Compound, Symmetry, Theory, Result, lab value
SrS2O6, P21/c, HSE06, calculated energy gap 7.44 eV, -
VNi2Se4, #8, r²SCAN, calculated density 6.43 g/cm3; energy above the convex hull of competing phases 50 meV atom⁻¹; cohesive energy (E_coh) 3.99 eV per atom; electronic density of states at the Fermi level N(EF) 0.50 per eV per atom, -
ThBiRaFrO6, #131, r²SCAN, calculated density 9.34 g/cm3; energy above the convex hull of competing phases 13 meV atom⁻¹, -
CdHg4S5, #5, r²SCAN, net magnetization 0.00 μB per atom, -
Al2CoLi, #225, r²SCAN, E_form -0.31 eV per atom, -
VBeF4, #63, r2SCAN+U, calculated density 3.29 g/cm3; energy above the convex hull of competing phases 33 meV atom⁻¹, -
NiNbP, #62, r²SCAN, E_form -0.91 eV per atom, -
ZnAl2S4, Pc, "PBEsol, harmonic", "lowest non-acoustic phonon frequency at Γ using the PBEsol functional (negative values denote imaginary modes) 75 cm^-1; ω_max(Γ) (PBEsol, no NAC) 468 cm^-1; minimum phonon wavenumber over wave vectors that double the unit cell (DFT-PBEsol, negative when imaginary) 54 cm^-1; largest imaginary phonon frequency from PBEsol (shown as negative, 0 if none) 0 cm^-1; maximum phonon frequency (PBEsol) 496 cm^-1; average phonon wavenumber in GGA-PBEsol 261 cm^-1", -
BeLi4O3, #66, r²SCAN, calculated density 2.19 g/cm3; cohesive energy (E_coh) 4.50 eV per atom, -
MoLiO2, #12, r2SCAN+U, mean atomic volume 10.2 A^3/atom, -
Bi2ThO4Cl2, I4/mmm, r²SCAN, bulk modulus B0 64 GPa, -
Cu2AsO4Br, #11, r2SCAN+rVV10, calculated direct gap Eg^dir 0.93 eV, -
ZrSeS, P3m1, r2SCAN+rVV10, E_form -1.68 eV per atom, -
BiPbTe2Br, #166, r2SCAN+rVV10, calculated density 7.07 g/cm3; energy above the convex hull of competing phases 20 meV atom⁻¹; cohesive energy (E_coh) 2.96 eV per atom, -
AlSr2LiGe2, #187, r²SCAN, net magnetization 0.00 μB per atom, -
LiFeBO3, P63/m, r2SCAN+U, mean atomic volume 9.8 A^3/atom, "LiFeBO3 (P21/c): volume = 9.70 Å³/atom (293 K, diffraction)"